When ZnSnS3 [R-3, No. 148] is calculated with HSE06, the me* is 0.21 m_0.
When SrTiO3 [Amm2, No. 38] is calculated with PBEsol, the me* is 0.58 m_0. Experiment gives SrTiO3 (Pm-3m) an electron mass of 1.8 mₑ (roughly, a density-of-states mass, at light doping, below 9 K, from the electronic specific heat, on Nb-doped single crystals).
When Li2Al2SeS3 [P1, No. 1] (P1 atomic arrangement with 58% mixed pairs) is calculated with r2SCAN, the me* is 0.33 m_0.
We ran TPSS on Cd2Mn2SSe3 [P1] (+2.4% uniaxial strain along [001], other dimensions held) and found that its me* is 0.19 m_0.
When MgCdS2 [P3m1, No. 156] is calculated with HSE06, the me* is 0.22 m_0.
We ran r2SCAN on scheelite-type LuVO4 [I41/a] and found that its me* is 2.25 m_0.
When Sn2BiNbO6 [R3, No. 146] (+1.5% [11-20] uniaxial strain) is calculated with rev-vdW-DF2 (remark: doubtful), the me* is 1.19 m_0.
We ran PBEsol on In2AlPAs2 [Pm, No. 6] (in the unit cell of In2GaPAs2) and found that its me* is 0.04 m_0.